Simulation summary

## Pd3NiCu2 (P4/mmm), (110) surface, 4.1 Å film
HISS results
remark: doubtful
E_vac − EF: 4.85 eV

## trigonal Ti₃Ta₄NbC₄ (P3m1), neutral native tantalum interstitial, 48 atoms per supercell, pure elements as reference
r2SCAN+SOC results
formation energy: 4.46 eV

## monoclinic Si₅C (P2/m)
GFN1-xTB (tight binding) results
average DOS within approximately ±0.4 eV of the Fermi level: 0.180 states/eV per atom

## cubic BaSnO3 (Pm-3m), B substituting for Sn, 1 in 8
PBEsol+D3(BJ) results
remark: doubtful: it includes the strain energy of another functional's geometry
substitutional energy: 2.46 eV

## tetragonal IrNi₄ (I4/m), (101) slab, 9.0 Å slab
HSE06 results
remark: doubtful
E_vac − EF: 4.40 eV

## Fe₃Pt₂, (001) surface slab, roughly 9 Å in thickness, a {100} face of the cubic parent, outermost iron substituted with ruthenium
PBEsol+DMFT results
largest persistent d-electron local moment in the paramagnet: 2.504 Bohr magnetons
highest instantaneous on-site magnetic moment of the d electrons: 2.749 Bohr magnetons

## tetragonal K₂MnCl₄Br₂ (I4/mmm), (101) slab, 11.3 Å slab
HSE06 results
surface energy σ: 0.05 J/m2

## tetragonal ZrRhAu (I4mm), (110) slab, 12.1 Å slab
MGGAC results
average DOS within approximately ±0.2 eV of the Fermi level: 0.597 states/eV per atom

## Tl2ZnSiTe4 (I-42m), (100) surface, 8.3 Å film
PBEsol results
electron affinity: 4.59 eV

## MgTaPt₂, (110) surface slab, ~12 Å thick, outermost Mg replaced by Cd
r2SCAN results
average DOS within approximately ±0.2 eV of the Fermi level: 0.561 states/eV per atom

## tetragonal Cs₂HgSnTe₄ (I4̄2m), indium replacing mercury, 1 out of 4
HSE06 results
remark: doubtful: it includes the strain energy of another functional's geometry
substitutional energy: -0.01 eV

## orthorhombic Cs₂PdAuO₄ (Amm2), neutral native cesium interstitial, 32-atom simulation cell
r2SCAN results
maximum host-atom displacement: 0.600 angstrom

## rhombohedral KScSe₂ (R3̄m), neutral interstitial hydrogen, 28-atom simulation cell
r2SCAN results
maximum host-atom displacement: 0.210 angstrom

## orthorhombic RuFeIr₄ (Pmmm)
HSE03 results
theoretical VBM–CBM gap: 0.00 eV

## Ga3Al3PSb5 (Pmm2), neutral Al vacancy (site 3 of 3), 24-atom cell, from the pure elements
LAK results
remark: doubtful: it includes the strain energy of another functional's geometry
formation energy: 2.40 eV

## orthorhombic CuZn₃Ga (Cmcm), (010) slab, 11.5 Å slab
PET-OMAD-S (machine-learned potential) results
surface energy σ: 0.97 J/m2

## BiNbO4 (P-1), Ag substituting for Bi (6-fold site), 1 in 4
r2SCAN+D3(BJ)-ATM results
theoretical largest spacing between adjacent energy levels near the Fermi level: 2.188 eV
theoretical E_LUMO − E_HOMO: 0.583 eV
observed: undoped BiNbO4 (P-1): band gap 3.36 eV (powder, diffuse reflectance)

## ordered Hg₀.₅Zn₀.₅S, (110) surface slab, around 8 Å in thickness, indices relative to the ordered structure's axes
vdW-DF2 results
theoretical VBM–CBM gap: 1.34 eV

## cubic ZrRuCoGa (F4̄3m)
r2SCAN results
average DOS within approximately ±0.4 eV of the Fermi level: 0.212 states/eV per atom

## monoclinic Pd₄AuSn (C2/m), (100) slab, 12.5 Å slab
HSE06 results
E_vac − EF: 4.39 eV

## hexagonal La₂CuZnSi₂ (P6̄m2), (112̄0) slab, 4.2 Å slab
PBEsol results
E_vac − EF: 3.35 eV

## RuSe2 (Pa-3), neutral Ru vacancy, 24-atom cell
PBEsol results
theoretical E_LUMO − E_HOMO: 0.000 eV

## rhombohedral CoPt₂Cu (R3m), (112̄0) slab, 4.0 Å slab
r2SCAN results
remark: doubtful
average DOS within approximately ±0.2 eV of the Fermi level: 0.661 states/eV per atom
spin polarisation near the Fermi level: -49.87 %

## monoclinic Sc₂Ge₂Se₅ (Cm)
HSE06 results
theoretical minimum direct band gap: 1.866 eV